| formula | space group | system | experimental value | theory | remark | highest zone-center phonon [cm⁻¹] |
|---|---|---|---|---|---|---|
| β-HgS | F-43m | - | HgS (F-43m): highest zone-centre phonon = 177 cm⁻¹ (film, optical spectra) | MACE-MPA-0+D3(BJ) (machine-learned potential) | without LO-TO splitting | 169 |
| Cs3HoBr6 | Fm-3m | - | - | SevenNet-l3i5 (machine-learned potential) | without LO-TO splitting | 167 |
| TaNb2C3 | R32 | [0001] axis strained uniaxially by +1.5% | - | PET-MAD-S 1.6 (machine-learned potential) | without LO-TO splitting | 521 |
| rutile (titanium(IV) oxide) | - | shear strain of +4.5% between the [001] and [100] directions | unstrained TiO2 (rutile, P42/mnm): highest zone-centre phonon = 826 cm⁻¹ (Raman) | DFT (PBEsol) | without LO-TO splitting | 794 |
| Ba2ZrTiO6 | P4/mmm | - | - | DFT (PBEsol) | without LO-TO splitting | 694 |
| copper(I) gallium oxide | P63/mmc | in the unit cell of CuInO2 | unstrained CuGaO2 (rhombohedral delafossite, R-3m): highest zone-centre phonon = 729 cm⁻¹ (Raman spectroscopy) | PET-OMat-S (machine-learned potential) | without LO-TO splitting | 571 |
| Ba2AlSbO6 | P4/mmm | - | - | r²SCAN+D3(BJ)-ATM | without LO-TO splitting | 686 |
| Cs2AgYBr6 | Fm-3m | - | - | PBE+SOC | without LO-TO splitting | 178 |
| InGaP2 | P3m1 | - | InGaP2 (alloy, F-43m): highest zone-centre phonon = 372 cm⁻¹ (infrared transmission) | DFT (PBEsol) | without LO-TO splitting | 353 |
| B2NP | R3m | (11-20) plane strained biaxially by -0.8% | - | DFT-LDA | without LO-TO splitting | 1034 |
| RuNiGe2 | P21 | - | - | PET-OMat-S (machine-learned potential) | without LO-TO splitting | 279 |
| boron antimonide | - | free-standing 2D crystal, +2% in-plane biaxial strain | - | DFT (PBE) | without LO-TO splitting | 648 |
| SrCd2As2 | P-3m1 | +2.4% biaxial strain in the (0001) plane | - | PET-MAD-S 1.6 (machine-learned potential) | without LO-TO splitting | 158 |
| PbSnO2 | P4mm | [001] axis strained uniaxially by -2% | - | PBE+D3 | without LO-TO splitting | 428 |
| InAlPAs | P3m1 | (0001) plane strained biaxially by +1% | - | DFT-LDA | without LO-TO splitting | 413 |
| Cu5S4Te | Cm | - | - | PET-MAD-S 1.6 (machine-learned potential) | without LO-TO splitting | 346 |
| hexagonal-diamond germanium | - | - | highest zone-centre phonon = 299 cm⁻¹ (4-layer polytype, powder, Raman) | DFT (PBEsol) | without LO-TO splitting | 286 |
| marcasite-type ruthenium diarsenide | Pnnm | external pressure of 4 GPa | - | DFT (r2SCAN) | without LO-TO splitting | 313 |
| ZrNiSi2 | P4/mmm | - | - | MACE-MPA-0 (machine-learned potential) | without LO-TO splitting | 309 |
| B5AlP4As2 | Cm | - | - | MACE-MPA-0 (machine-learned potential) | without LO-TO splitting | 561 |
| Sc2InGaO6 | R3 | - | - | MACE-MPA-0 (machine-learned potential) | without LO-TO splitting | 617 |
| TaNbP2 | Imm2 | - | - | DFT (PBEsol) | without LO-TO splitting | 400 |
| GaAlP2 | P-4m2 | - | - | GFN1-xTB (tight binding) | without LO-TO splitting | 370 |
| α-lithium aluminium oxide | - | +2.4% (0001) biaxial strain, out-of-plane dimension fixed | - | DFT (PBEsol) | without LO-TO splitting | 684 |